UAuBi2 (P4/nmm): theory against experiment

Net moment: calculated: r2SCAN 0 μB/atom | expt.: 0.3125 μB (saturation moment per atom, 1.8 K, spontaneous magnetization along the easy axis)